Calculated properties

- HfSnS₄ (space group Pmma): DFT (r2SCAN) volume 25 Å³/atom
- PtAgCuAl (space group Pmmm), +1.6% uniaxial strain parallel to [010]: EAM (force field) (remark: doubtful: it relaxed to a cell whose proportions differ from the given one's by over 8%) volume 15 Å³/atom
- Ca3Sn2Te7 (space group I4/mmm), at 2 GPa: DFT-PBEsol volume 32 Å³/atom
- ZrWSe₅ (space group I4mm): MACE-MPA-0 (machine-learned potential) volume 42 Å³/atom
- SnZrO₃ (space group R3m), -1% biaxial strain parallel to (0001): PET-MAD-S 1.6+D3(BJ) (machine-learned potential) volume 14 Å³/atom
- Ti₃Pt₃GeSi₂ (space group P6̄2m), +1% biaxial strain parallel to (0001): PET-OMat-S (machine-learned potential) volume 16 Å³/atom
- Bi₃AlO₆ (space group R3), +3% biaxial strain parallel to (0001): DFT-PBE volume 15 Å³/atom
- orthorhombic copper germanium selenide: SevenNet-l3i5 (machine-learned potential) volume 22 Å³/atom [experiment: Cu2GeSe3 (Cc): volume = 21.48 Å³/atom (293 K, diffraction)]